First-principles data

Compound  Space group  System  Method  Remark  Result  experimental value
tetragonal In₄PAsSb₂  I-42m, No. 121  -  TASK  -  hole mass (harmonic mean over directions) 0.070 m_e  -
tetragonal Hf-Ta-Ag compound HfTaAg  P4/nmm, No. 129  -  GAM  -  density of states within about 0.2 eV of the Fermi level 0.951 states/eV per atom  -
tetragonal GeSi₃  P-4m2, No. 115  pressurized to 6 GPa  GW (G₀W₀@PBE)  -  computed smallest direct gap 1.010 eV  -
orthorhombic strontium palladium iron germanide (SrPdFeGe₂)  F222, No. 22  -  HSE  doubtful: the cell isn't fully relaxed  density of states within about 0.4 eV of the Fermi level 0.328 states/eV per atom; spin polarisation near the Fermi level 8.36 %; largest spin moment on one atom 3.356 μB  -
rhombohedral strontium stannate  R-3c, No. 167  -  r²SCAN  -  computed band gap 2.52 eV  SrSnO3 (perovskite, Pnma): optical gap 4.06 eV
TiCuGe  P4/nmm  -  GGA-PBEsol  -  volume 14.2 Å³ per atom  -
rhombohedral yttrium chromium nitride (Y₂CrN)  R-3m, No. 166  +3% (0001) biaxial strain  GGA-PBEsol  -  volume 19.4 Å³ per atom  -
orthorhombic Nb-Ta-Al compound NbTaAl  Imma, No. 74  -  GGA-PBEsol  -  volume 17.3 Å³ per atom  -
TiNbZn2  P4/mmm  -  HSE12  -  elastic constant C13 103.8 GPa; elastic constant C33 193.0 GPa; elastic constant C44 124.6 GPa; Poisson's ratio (Hill average) 0.272; longitudinal speed of sound in a polycrystal 5.700 km/s; transverse speed of sound in a polycrystal 3.192 km/s  -
orthorhombic W-Ru-Co-Ir compound WRuCoIr  Pmmm, No. 47  -  HSE  -  volume 13.2 Å³ per atom  -
MgLaCuP2  P3m1  -  r²SCAN  -  lattice constant a 4.148 Å; lattice constant c 6.923 Å; density 4.649 g/cm³; mean distance to the nearest neighbour 2.580 Å; shortest distance from Cu to its first shell of neighbours 2.495 Å; longest distance from Cu to its first shell of neighbours 2.630 Å  -
ZnSnSb2  I-42d  +0.75% biaxial strain in the (110) plane  GAM  -  energy relative to the unstrained cell 0.715 meV/atom; mean in-plane stress, positive in tension 0.517 GPa  -
tetragonal Ti-Co-Al compound TiCoAl  I4mm, No. 107  under uniaxial strain of -1.5% in the [001] direction, other dimensions fixed  EAM (force field)  doubtful: it relaxed to a cell whose proportions differ from the given one's by over 8%  energy relative to the unstrained cell 1.328 meV/atom; uniaxial stress, positive in tension -2.002 GPa  -
MgZn5TeSSe4  Cm  -  GGA-PBEsol  -  longitudinal speed of sound in a polycrystal 4.322 km/s; transverse speed of sound in a polycrystal 2.218 km/s; elastic Debye temperature 258.9 K  -
rhombohedral yttrium oxyfluoride  R-3m, No. 166  -  HSE  -  volume 13.1 Å³ per atom  volume 13.10 Å³/atom (diffraction)
CdBe2S2Se  Imm2  -0.8% uniaxial strain along [100]  GGA-PBEsol  -  energy relative to the unstrained cell 0.389 meV/atom; uniaxial stress, positive in tension -0.875 GPa  -
trigonal Pt-Rh compound PtRh₂  P-3m1, No. 164  -  MACE-MPA-0 (machine-learned potential)  -  volume 14.6 Å³ per atom  -
tetragonal sodium zinc oxide (Na₂ZnO₂)  I4/mmm, No. 139  -  DD-r2SCANH  -  computed band gap 4.58 eV  -
Pb6SSe5  C2/m  -  HISS  -  computed smallest direct gap 0.900 eV; shear modulus (Hill average) 32.16 GPa; Young's modulus (Hill average) 80.76 GPa; Poisson's ratio (Hill average) 0.256; longitudinal speed of sound in a polycrystal 3.484 km/s; transverse speed of sound in a polycrystal 1.996 km/s  -
tetragonal Pt-Al-Sn compound PtAl₄Sn  P4/mmm, No. 123  -  HSE  -  volume 19.7 Å³ per atom  -
monoclinic TlGaCl₂F₄  C2/m, No. 12  -  r²SCAN  -  formation energy -1.94 eV per atom  -
TiMo2S5Se  P3m1  -  GFN1-xTB (tight binding)  doubtful: it relaxed to a cell whose proportions differ from the given one's by over 8%  shear modulus (Hill average) 22.09 GPa; Young's modulus (Hill average) 58.15 GPa; elastic constant C11 140.6 GPa; elastic constant C12 44.91 GPa; elastic constant C13 14.09 GPa  -
CsCuSe  Cmcm  +2.4% uniaxial strain along [100]  r²SCAN  -  volume 37.2 Å³ per atom  -
Ni2PdSe4  Cmmm  -  r2SCAN-L  doubtful: it includes the strain energy of another functional's geometry  formation energy -0.20 eV per atom  -